DFT results

Calculations on ordered CuIn$_{0.5}$Ga$_{0.5}$Te$_2$ (I$\bar{4}$, tetragonal) (+1.5% equibiaxial strain in (110)) with PBE0 yield a computed direct band gap of 1.544 eV. As measured, CuIn0.5Ga0.5Te2 (alloy, I-42d) has a band gap of 1.27 eV (film, optical absorption).
With DSH, we obtain for calcium carbonate (Imm2, orthorhombic) a computed direct band gap of 9.590 eV.
With HSE06, we obtain for zinc hexafluorostannate (R$\bar{3}$, rhombohedral) a computed direct band gap of 6.347 eV.
Calculations on InRb$_3$P$_2$ (Ibam, orthorhombic) (constrained to the K$_3$InP$_2$ lattice) with HLE17 yield a computed direct band gap of 1.705 eV.
With revPBE0, we obtain for copper zinc tin sulphide (I$\bar{4}$, tetragonal) (+2.4% equibiaxial strain in (001)) a computed direct band gap of 1.908 eV.
With r2SCAN, we obtain for CdCaSrAsSb (Cmc2$_1$, orthorhombic) a computed direct band gap of 0.959 eV.
Calculations on Al$_2$InP$_3$ (P3m1, trigonal) (+0.5% equibiaxial strain in (0001)) with HSE06 yield a computed direct band gap of 2.749 eV.
With HSE06+D3(BJ), we obtain for ordered InSe$_{0.25}$S$_{0.75}$ (Cm, monoclinic) (-1% equibiaxial strain in (100)) a computed direct band gap of 1.684 eV, a strain energy per atom of 1.616 meV per atom and an average in-plane normal stress (+ tensile, − compressive) of -1.008 GPa.
Calculations on ordered Bi$_2$S$_{0.5}$Se$_{2.5}$ (C2/m, monoclinic) with r2SCAN+D3(BJ) yield a computed direct band gap of 0.540 eV.
Calculations on MoSTe (R3m, rhombohedral) (-1% equibiaxial strain in (0001)) with LDA yield a computed direct band gap of 1.509 eV.
Calculations on Mo$_2$WSe$_2$Te$_4$ (P3m1, trigonal) (+1% equibiaxial strain in (0001)) with HSE06 yield a computed direct band gap of 0.751 eV.
With r2SCAN+SOC, we obtain for KHClI (Pm, monoclinic) a computed direct band gap of 4.314 eV.
With evGW0@r2SCAN, we obtain for IrSF (P3m1, trigonal) (under an applied pressure of 6 GPa) a computed direct band gap of 3.105 eV.
Calculations on ordered MgSe$_{0.5}$Te$_{0.5}$ (R3m, rhombohedral) (-3.6% equibiaxial strain in (0001)) with GLLB-SC yield a computed direct band gap of 3.318 eV.
With WC, we obtain for TaInSr$_2$O$_6$ (Fm$\bar{3}$m, cubic) a computed direct band gap of 4.213 eV. Measurements on TaInSr2O6 (P21/c) find a band gap of 3.84 eV (powder, diffuse reflectance).
Calculations on LuLiS$_2$ (I4$_1$/amd, tetragonal) with HSE06 yield a computed direct band gap of 2.991 eV.
With r2SCAN0+SOC, we obtain for ordered Ga$_{0.375}$Al$_{0.625}$P (R3m, rhombohedral) a computed direct band gap of 3.759 eV.
Calculations on ordered In$_{0.5}$Ga$_{0.5}$N (R$\bar{3}$m, rhombohedral) (-0.8% equibiaxial strain in (10$\bar{1}$0)) with r2SCANh yield a computed direct band gap of 1.862 eV. When In0.5Ga0.5N (alloy, wurtzite, P63mc) is measured, the band gap is 1.75 eV (film, 295 K, optical absorption).
Calculations on lead(II) titanate (P2$_1$/m, monoclinic) with LDA yield a computed direct band gap of 2.942 eV.
Calculations on ordered PbS$_{0.5}$Se$_{0.25}$Te$_{0.25}$ (P4mm, tetragonal) (uniaxially strained by +1.5% along [100]) with HISS+SOC (remark: doubtful: the k-points may have missed a band edge, or a crossing of bands) yield a computed direct band gap of 0.459 eV.
With evGW@r2SCAN, we obtain for HgNa$_2$Cs$_2$As$_2$ (R$\bar{3}$m, rhombohedral) a computed direct band gap of 1.846 eV.
Calculations on ordered Hf$_{0.25}$Zr$_{0.5}$Ti$_{0.25}$O$_2$ (Pm, monoclinic) with evGW0@r2SCAN yield a computed direct band gap of 6.232 eV.
Calculations on AlLiCs$_2$Cl$_6$ (Fm$\bar{3}$m, cubic) (under an applied pressure of 0.5 GPa) with r2SCAN+D4 yield a computed direct band gap of 4.756 eV.
Calculations on AlB4N5 (I-4) (at 2 GPa) with HSE06 yield a computed direct band gap of 6.162 eV.
Calculations on SnMgSe$_2$ (P3m1, trigonal) with PBEsol+SOC yield a computed direct band gap of 1.234 eV.
Calculations on Zn$_3$BeSeTe$_3$ (Cm, monoclinic) with DD-PBE0 yield a computed direct band gap of 1.939 eV.
Calculations on GaBP$_2$ (R3m, rhombohedral) (+2% equibiaxial strain in (0001)) with r2SCAN50 yield a computed direct band gap of 4.164 eV.
Calculations on Zn$_2$CdTe$_3$ (P3m1, trigonal) with SCAN0 yield a computed direct band gap of 2.575 eV.
With rMS-RPBEl, we obtain for wurtzite BeO (P63mc) (+2% biaxial strain in the (10-10) plane, other dimensions held) a computed direct band gap of 7.357 eV. Experiment gives unstrained BeO (P63mc) a band gap of 10.59 eV (ground-state structure, not zinc-blende; at Γ).
With WC, we obtain for Na3As-type trilithium phosphide (under an applied pressure of 6 GPa) a computed direct band gap of 1.972 eV.
Calculations on dilithium peroxide (P$\bar{6}$2m, hexagonal) (uniaxially strained by +1% along [1$\bar{1}$00]) with HSE06 yield a computed direct band gap of 5.100 eV. In experiments on unstrained LiO (P63/mmc), the optical gap is 3.0 eV (powder, 295 K, UV/Vis diffuse reflectance).
Calculations on elemental chlorine (P2$_1$/c, monoclinic) with r2SCAN+D3(BJ) yield a computed direct band gap of 2.469 eV.